When Ge3Si3N8 (R3) (-1.5% biaxial strain in the (0001) plane) is calculated with HSE06, the computed E_gap is 4.83 eV.

We ran PBEsol on CoPd7Pt (Imm2) (spins alternating (001) planes) and found that its ρ_calc is 12.97 g/cm^3 and its average nearest-neighbor distance ⟨dNN⟩ is 2.678 Å.

When Pt3Cu2Al (Cmmm, No. 65) is calculated with EAM (force field) (remark: doubtful: it relaxed to a cell whose proportions differ from the given one's by over 8%), the softest optical mode frequency at q = 0 (negative if unstable) is 74.84 cm^-1.

We ran HSE06 on NbAs (Cmcm, No. 63) and found that its E_form is -0.79 eV/atom.

We ran PBEsol on IrGe (P6_3mc, No. 186) and found that its E_form is 0.32 eV/atom. In the lab, IrGe (Pnma) shows a formation enthalpy of -66.21 kJ/mol (direct synthesis calorimetry).

We ran r2SCAN on BaCuMnTe3 (P2_1/m, No. 11) and found that its total magnetic moment per atom is 0.67 μB per atom.

We ran PBEsol on Au2SnTe3 (Cmc2_1, No. 36) and found that its computed E_gap is 0.00 eV.

We ran optPBE-vdW on Zn2HgSe2Te (Cm, No. 8) and found that its E_form is -0.44 eV/atom.

When tetragonal InTe (I4/mcm) (+0.8% uniaxial strain along [001]) is calculated with HISS, the computed E_gap is 0.48 eV. Experimentally, unstrained InTe (I4/mcm) has a band gap of 0.22 eV (polycrystal, optical absorption).

We ran r2SCAN on RbSbV2O6 (I-42m, No. 121) and found that its length of lattice vector a is 5.421 Å, its c-axis lattice parameter is 7.757 Å, its ρ_calc is 5.902 g/cm^3, its average nearest-neighbor distance ⟨dNN⟩ is 2.058 Å, its shortest bond length from Rb to its first coordination sphere is 2.639 Å and its d_max from Rb to its first coordination shell is 2.867 Å.

We ran DD-PBE0 on cubic K2TeBr6 (Fm-3m) (-2% uniaxial strain along [001]) and found that its computed lowest direct bandgap is 3.678 eV.

We ran SevenNet-0 (machine-learned potential) on CuPdAgIn (Pmm2) and found that its softest optical mode frequency at q = 0 (negative if unstable) is 53.38 cm^-1.

When Ti5Al2C3 (R-3m) (-1% biaxial strain in the (11-20) plane) is calculated with r2SCAN, the perpendicular strain ε⊥ along the (11-20) normal is 0.422 %.

We ran r2SCAN on YbCuGe (P6_3/mmc, No. 194) and found that its density of electronic states g(E) within roughly 0.2 eV on either side of the Fermi level is 0.580 states/eV per atom.

When Fe2Co3PtNi2 (Cmmm) is calculated with r2SCAN, the softest optical mode frequency at q = 0 (negative if unstable) is 129.3 cm^-1.

We ran GW (G0W0 from HSE06) on COSe (R3m, No. 160) and found that its computed E_gap is 7.91 eV.